Computed values

Within DFT-r2SCAN, the (101) surface of Au2PtMg3 [P4/mmm] (9.1 Å film) is found to have a surface energy per unit area of 1.26 J m-2.

Within vdW-DF-cx, ZnRh2Y2 [Immm] (remark: doubtful: it includes the strain energy of another functional's geometry) is found to have an enthalpy of formation of -0.75 eV/atom.

A bismuth substitutional on sulfur (site 2 of 2) in silicon disulfide (SiS2) [P21/c] (1 in 24) was studied in TASK, where its total spin magnetic moment of the cell equals 1.001 μ_B and its largest single-site spin moment (m_max) equals 0.461 μ_B.

The (10-10) surface of MoTaAs2 [P-3m1] (11.5 Å film) was studied in MS-PBEl, where its work function equals 4.48 eV.

Within DFT-PBEsol, Al2CuNi2 [P3m1] (remark: without LO-TO splitting) is found to have a highest phonon wavenumber at q = 0 (without LO–TO splitting) of 388 cm⁻¹.

Co2DySi2 [I4/mmm] was studied in DFT-r2SCAN, where its V/N equals 14.4 Å^3/atom. Measurements on Co2DySi2 (I4/mmm) find a volume of 14.71 Å³/atom (diffraction).

NiCo2W [I-4m2] was studied in DFT-PBEsol, where its longitudinal wave speed c_L in a polycrystal equals 5.949 km s⁻¹, its transverse elastic wave velocity in the polycrystal equals 3.187 km s⁻¹ and its Debye temperature from elastic constants equals 471.5 K.

BiIn3Mg12 [P4/mmm] was studied in DFT-r2SCAN (remark: doubtful), where its average DOS within approximately ±0.4 eV of the Fermi level equals 0.349 states/eV per atom.

Within DFT-PBEsol, the (010) surface of Ga2PdY [Cmcm] (10.0 Å film) is found to have a work function of 3.39 eV.

Within DFT-HSE06, RhZrMg [Pnma] is found to have an average DOS within approximately ±0.4 eV of the Fermi level of 0.492 states/eV per atom.

Within DFT-PBEsol, a (110) film of lanthanum aluminum germanide (LaAlGe) (about 8 Å thick, with Ga for the outermost Al) is found to have a theoretical bandgap of 0.00 eV.

Within DFT-HSE06, the (100) surface of PtCuCaGe2 [I-4m2] (8.4 Å film) (remark: doubtful: it includes the strain energy of another functional's geometry) is found to have a surface energy per unit area of 0.98 J m-2.